{"formula": "double perovskite Ba2NiMoO6", "case": "(110) surface plane", "xc": "r²SCAN+U", "surface energy σ [J/m²]": 1.0}
{"formula": "BaNb2O6", "sg": "Pmma", "lab value": "BaNb2O6 (C2221): band gap = 3.77 eV (powder, diffuse reflectance)", "xc": "hybrid DFT (HSE06)", "calculated minimum vertical gap between the valence and conduction bands [eV]": 3.90, "calculated E_g (with SOC) [eV]": 3.29}
{"formula": "Li2Mn5F12", "sg": "C2/m", "xc": "r²SCAN+U", "elongation ratio of the Wulff shape": 1.064, "flatness of the crystal's equilibrium form": 1.21, "area fraction of the dominant facet family in the Wulff shape [%]": 35, "weighted surface energy of the Wulff shape [J/m²]": 0.49, "formation energy of a 5 nm nanoparticle [eV atom⁻¹]": -2.926, "degree of sphericity of the equilibrium crystal habit": 0.90}
{"formula": "La3Ni4P4", "sg": "Immm", "xc": "DFT (r2SCAN)", "V/N [Å3/atom]": 17}
{"formula": "yavapaiite-type BaGe(PO4)2", "sg": "C2/m", "xc": "hybrid DFT (HSE06)", "calculated minimum vertical gap between the valence and conduction bands [eV]": 6.65, "calculated E_g (with SOC) [eV]": 6.54}
{"formula": "LaPO4", "sg": "P21/c", "lab value": "optical gap = 8.0 eV (host exciton creation energy near 10 K)", "xc": "hybrid DFT (HSE06)", "calculated energy band gap [eV]": 7.5}
{"formula": "Cu2CdSnTe2S2", "sg": "Fmm2", "xc": "DFT (r2SCAN)", "ρ [g cm⁻³]": 5.52, "ΔE vs. competing phases [meV/atom]": 58, "atomisation energy per atom [eV atom⁻¹]": 3.17}
{"formula": "KAgTeS3", "sg": "P21/c", "xc": "DD-r²SCANH with spin-orbit coupling", "minimum direct energy gap less the fundamental gap with the dielectric-dependent hybrid DD-r²SCANH [eV]": 0.00}
{"formula": "Ag2HgGeS4", "sg": "I-42m", "xc": "DFT (r2SCAN)", "net magnetic moment μ [μB per atom]": 0.0}
{"formula": "Zn3Al2S6", "sg": "C2", "xc": "DFT (r2SCAN)", "V/N [Å3/atom]": 20}
{"formula": "TaAl7", "sg": "Fm-3m", "xc": "DFT (r2SCAN)", "bulk elastic modulus [GPa]": 114}
{"formula": "aluminum nitride", "lab value": "volume = 10.43 Å³/atom (diffraction)", "xc": "hybrid DFT (HSE06)", "V/N [Å3/atom]": 10}